Simulation summary

DFT-PBEsol run on Heusler MnCo2Si in Fm-3m finished: unit-cell parameter a = 5.560 Å, ρ_calc = 7.762 g/cm3, ⟨dNN⟩ = 2.408 Å, closest atom–atom distance = 2.408 Å; vs measured: a = 5.654 Å (bulk)
r2SCAN+D3(BJ) run on WMoS3Se in P3m1, Ta substituting for Mo, 1 in 4 finished: unit-cell parameter a = 3.229 Å, lattice constant c = 12.37 Å, mean dopant-site bond length (CN = 6) = 2.436 Å, ΔV_atom/V_atom = 0.498 %
DFT-PBE run on Co2NiSi6 in C2/m finished: unit-cell parameter a = 5.379 Å, lattice constant b = 5.371 Å, lattice constant c = 8.495 Å
DFT-r2SCAN run on VS2O8 in R3, substitutional F impurity at the O site (F(O)) (site 8 of 8), substitution level 1/24 finished: unit-cell parameter a = 8.284 Å, lattice constant c = 22.25 Å, mean separation between the doped site and its nearest neighbour (NN) = 1.668 Å, ΔV_atom/V_atom = 2.171 %
DFT-PBE run on GaAlO3 in R-3, substitutional Pb impurity at the Al site (PbAl), substitution level 1/8 finished: unit-cell parameter a = 5.025 Å, lattice constant c = 13.55 Å, mean dopant-site bond length (CN = 6) = 2.273 Å, ΔV_atom/V_atom = 4.675 %
DFT-PBEsol run on Hf2TiC3 in P2/m finished: unit-cell parameter a = 4.521 Å, lattice constant b = 4.518 Å, lattice constant c = 7.135 Å
DFT-PBE run on scheelite hafnium germanate, substitutional Al impurity at the Ge site (AlGe), x_Al = 12.5% finished: unit-cell parameter a = 4.890 Å, lattice constant c = 10.57 Å, mean dopant-site bond length (CN = 4) = 1.813 Å, ΔV_atom/V_atom = -0.099 %
DFT-PBEsol run on HfZrNbTe6, nanosheet finished: unit-cell parameter a = 3.787 Å, lattice constant b = 19.62 Å, vertical height h between the lowest and highest atoms = 3.678 Å
DFT-PBE run on ZnTe in F-43m, Ag substituting for Zn, 1 in 16 finished: unit-cell parameter a = 6.187 Å, mean dopant-site bond length (CN = 4) = 2.759 Å, ΔV_atom/V_atom = 0.375 %
DFT-r2SCAN run on fergusonite yttrium niobate finished: unit-cell parameter a = 7.082 Å, lattice constant b = 10.98 Å, lattice constant c = 5.092 Å, ρ_calc = 5.528 g/cm3, ⟨dNN⟩ = 1.952 Å, β angle of the conventional unit cell = 131.8 deg; vs measured: a = 7.645, b = 10.999, c = 5.317 Å (structure refinement by Weitzel & Schröcke, on the paper's own axes), density 5.57 g/cm³ (β-fergusonite, calculated from cell)
DFT-PBE run on Sc5In2N7 in R-3m, substitutional Ti impurity at the Sc site (TiSc) (site 1 of 3), x_Ti = 20% finished: unit-cell parameter a = 3.205 Å, lattice constant c = 54.82 Å, mean dopant-site bond length (CN = 6) = 2.193 Å, ΔV_atom/V_atom = -2.479 %
DFT-r2SCAN run on NaAlSi in P4/nmm finished: unit-cell parameter a = 4.109 Å, lattice constant c = 7.314 Å; vs measured: a = 4.119, c = 7.362 Å (polycrystal)
DFT-PBEsol run on Fe (iron), film, in (001) orientation,, film thickness ~8 Å (remark: doubtful) finished: unit-cell parameter a = 2.406 Å, ⟨dNN⟩ = 2.368 Å, vertical height h between the lowest and highest atoms = 6.745 Å
DFT-PBE run on Pt2Ni3 in C2/m finished: unit-cell parameter a = 8.253 Å, lattice constant b = 3.738 Å, lattice constant c = 5.851 Å
DFT-r2SCAN run on NiCu2 in Immm finished: unit-cell parameter a = 2.501 Å, lattice constant b = 3.537 Å, lattice constant c = 7.508 Å
DFT-PBEsol run on ordered Ge0.375Si0.625 in Pmm2, substitutional P impurity at the Ge site (PGe) (site 2 of 2), +1.5% biaxial strain in the (001) plane, 1/12 doping finished: unit-cell parameter a = 3.969 Å, lattice constant b = 7.935 Å, lattice constant c = 5.399 Å, mean dopant-site bond length (CN = 4) = 2.356 Å, ΔV_atom/V_atom = -1.098 %